Computed values

W, uniaxial strain ∥ [111]: -2.25% | WC | DOS near EF (about ±0.2 eV): 0.461 states/eV per atom | average Fermi velocity: 8.088 10⁵ m/s | uniaxial stress (+ tensile, − compressive): -9.985 GPa
C6H14P4O4Te2 (space group P-1), (001) in-plane biaxial strain of +2.4% | TASK | CBM effective mass: 0.96 m_e
NbSe (space group P-6m2), fixed NbS cell | HSE06 | DOS near EF (about ±0.2 eV): 0.440 states/eV per atom | average Fermi velocity: 7.232 10⁵ m/s
MoWTi2Se8 (space group Cm) | r²SCAN (remark: doubtful: it includes the strain energy of another functional's geometry) | ΔEf: -0.85 eV atom⁻¹
TaAg (space group Pm-3m) | r²SCAN | ρ: 13.61 g/cc | nearest-neighbor distance averaged over all atoms: 2.839 Å | length of lattice vector a: 3.279 Å | mean distance between the silver site and the 8 closest atoms: 2.839 Å
BaVO2H (space group P4/mmm) | MACE-MPA-0 (machine-learned potential) | softest optical mode frequency at q = 0 (negative if unstable): 119.4 cm⁻¹
BaVO3 (space group Pm-3m) | HSE06 (remark: doubtful: it includes the strain energy of another functional's geometry) | ΔEf: -2.79 eV atom⁻¹
YSrF5 (space group Immm) | r²SCAN | V/N: 19.7 A^3/atom
C10H8BI2N2 (space group P-1) | rVV10 | ρ: 2.398 g/cc | nearest-neighbor distance averaged over all atoms: 1.266 Å | length of lattice vector a: 7.561 Å | lattice parameter b: 9.034 Å | unit-cell parameter c: 9.853 Å | I-site bond distance averaged over the first neighbor shell: 2.332 Å
TaI3Br (space group C2/m) | TASK | CBM effective mass: 1.48 m_e
BiAsTe3 (space group C2/m) | HSE06+D3(BJ) | computed smallest direct gap: 0.225 eV
BiRu2BaP (space group I4mm) | BLYP (remark: doubtful: it includes the strain energy of another functional's geometry) | ΔEf: -0.48 eV atom⁻¹
In2Lu (space group P6/mmm) | GAM | computed E_gap: 0.00 eV
CuMnTi4 (space group P4/mmm) | SCAN+rVV10 (remark: doubtful: it includes the strain energy of another functional's geometry) | ΔEf: -0.10 eV atom⁻¹
AlPd3Ag5 (space group Imm2), (010) in-plane biaxial strain of -1.2% | PBEsol | DOS near EF (about ±0.2 eV): 0.293 states/eV per atom | strain energy per atom: 2.964 meV/atom | half-trace of the in-plane stress tensor (compression negative): -2.330 GPa
Ag2PbGeS3Se (space group P21) | TPSS | harmonic mean of the directional hole effective masses: 0.480 m_e
MnIr5Ti2 (space group Amm2) | vdW-DF-cx (remark: doubtful: it includes the strain energy of another functional's geometry) | ΔEf: -0.61 eV atom⁻¹
willemite-II Si3N4 (space group I-43d), +0.5% biaxial strain in the (001) plane | PBEsol | V/N: 9.7 A^3/atom [expt.: unstrained Si3N4 (P63/m): volume = 10.42 Å³/atom (diffraction)]
InZn2FeN (space group P4/mmm) | r²SCAN (remark: not the ground state; doubtful: the cell isn't fully relaxed) | magnetic moment: 0.63 μB per atom
PbSe (space group Pm-3m) | PET-MAD-S 1.6 (machine-learned potential) | V/N: 26.6 A^3/atom [expt.: PbSe (Fm-3m): volume = 28.45 Å³/atom (120 K, diffraction)]
AuAlOSe (space group P4/nmm) | rev-vdW-DF2 | V/N: 15.9 A^3/atom
Ag2MgGeSe3Te (space group Cm) | HSE06 | computed E_gap: 0.95 eV
GaAlLi2K4P4 (space group I222) | MACE-MPA-0+D3(BJ) (machine-learned potential) | V/N: 22.1 A^3/atom
Rb2CdPbTe4 (space group I-42m) | BEEF-vdW | ΔEf: -0.61 eV atom⁻¹
NbTaAl2O8 (space group P-1) | PBEsol (remark: doubtful) | harmonic mean of the directional hole effective masses: 1.616 m_e
BiScPb2O6 (space group Fm-3m) | HSE06 | V/N: 14.1 A^3/atom
Al5N2PAs2 (space group R3m), ordered, space group R3m, 10% unlike pairs | MACE-MPA-0 (machine-learned potential) | ΔEf: -0.58 eV atom⁻¹
ScC3O6H3 (space group R3m) | r²SCAN | computed E_gap: 4.02 eV
Y3Cr5O12 (space group Ia-3d) | r²SCAN | V/N: 11.9 A^3/atom
TaMoCo4 (space group P-3m1) | r²SCAN | elastic stiffness coefficient c44: 69.58 GPa | Hill-averaged Poisson ratio: 0.335 | speed of sound (longitudinal, polycrystalline): 5.299 km s⁻¹ | polycrystalline transverse sound velocity: 2.639 km s⁻¹ | ΘD (elastic): 379.1 K
SnRh6Ti3Ge2 (space group Immm) | vdW-DF3-opt1 (remark: doubtful: it includes the strain energy of another functional's geometry) | ΔEf: -0.78 eV atom⁻¹
Ti2ZrTaW4Si4 (space group Amm2) | PBEsol | softest optical mode frequency at q = 0 (negative if unstable): 76.71 cm⁻¹